tungstic oxide [P-42_1m], +1% uniaxial strain parallel to [110] | GGA-PBEsol | volume per atom: 13.9 Å³/atom [expt.: unstrained WO3 (P21/c): volume = 13.24 Å³/atom (diffraction)]
Bi2Te2Se [R-3m], under biaxial strain of -1.5% in the (0001) plane | PBE+D3(BJ) | volume per atom: 31.3 Å³/atom
WCS [C2/m], under 5 GPa | rev-vdW-DF2 | N(E) within ~0.2 eV of EF: 0.387 states/eV per atom
In3Ga2AlP6 [P3m1] | PET-MAD-S 1.6+D3(BJ) (machine-learned potential) | volume per atom: 22.7 Å³/atom
Ta2SiN [P4/mmm] | PET-OMat-S (machine-learned potential) | modulus of rigidity (Hill average): 76.25 GPa | Hill Young's modulus EH: 206.5 GPa | c11: 336.5 GPa | c12: 272.2 GPa | c13: 114.2 GPa | c33: 449.9 GPa
SbAuNiSn [P3m1] | PET-OMat-S (machine-learned potential) | K0: 91 GPa
Nb4ZrN5 [Immm], at the lattice parameters of Hf4ZrN5 | GGA-PBE | calculated VBM–CBM gap: 0.00 eV
MoH [P42/mmc] | PET-MAD-S 1.6 (machine-learned potential) | volume per atom: 9.3 Å³/atom
Mn2TlIn3O8 [R3m] | r2SCAN meta-GGA | max. atomic spin moment ms: 4.500 μ_B
MgZn2In2O6 [R3m], +2.4% biaxial (0001) strain at constant perpendicular cell length | GGA-PBEsol | calculated minimum vertical band gap: 0.833 eV
NbBGe2 [R3m] | GGA-PBEsol | length of lattice vector a: 3.191 Å | unit cell dimension c: 20.48 Å | mass density: 6.867 g/cm3 | mean distance to the closest neighbouring atom: 2.371 Å
Cs2LuTa2O8 [P4/mmm] | r2SCAN meta-GGA (remark: doubtful: it includes the strain energy of another functional's geometry) | ΔEf: -2.68 eV/atom
CaZnSn2 [P4/mmm] | optB88-vdW | volume per atom: 24.6 Å³/atom
ScBiAl2O6 [R3], at the lattice parameters of ScInAl2O6 | GGA-PBEsol | average electron effective mass: 0.57 m_0
Na3In [I4/mmm] | GGA-PBEsol | calculated VBM–CBM gap: 0.00 eV
Ni9Pt2Pd [P4/mmm] | SevenNet-l3i5 (machine-learned potential) | modulus of rigidity (Hill average): 69.73 GPa | Hill Young's modulus EH: 187.1 GPa | c11: 258.9 GPa | c12: 168.0 GPa | c13: 166.1 GPa | c33: 255.7 GPa
HfSb [Pm-3m] | CHGNet 0.3.0 (machine-learned potential) | volume per atom: 22.4 Å³/atom
Ga6P5As [P3m1] | PBE0@PBE | calculated VBM–CBM gap: 2.52 eV
SrAl2ZrO6 [P4/mmm] | GGA-PBE | directionally averaged hole effective mass (harmonic mean): 0.797 m_0
Ge2Sb2Se5 [P-3m1] | HSE06 hybrid DFT | calculated VBM–CBM gap: 0.37 eV
cubic double perovskite Ba2CaOsO6 | TPSS | magnetization M: 0.20 μB/atom
wurtzite gallium(III) phosphide [P6_3mc], -2.4% strain along [0001], no Poisson relaxation | GGA-PBEsol (remark: doubtful) | average high-frequency dielectric constant: 10.26 [expt.: unstrained GaP (cubic, F-43m): electronic permittivity = 9.11]
ZrTa4W3C8 [R3m] | PET-MAD-S 1.6 (machine-learned potential) | ΔEf: -0.41 eV/atom
cubic barium ruthenium trioxide | SevenNet-0 (machine-learned potential) | volume per atom: 13.5 Å³/atom [expt.: BaRuO3 (R-3m): volume = 13.78 Å³/atom (diffraction)]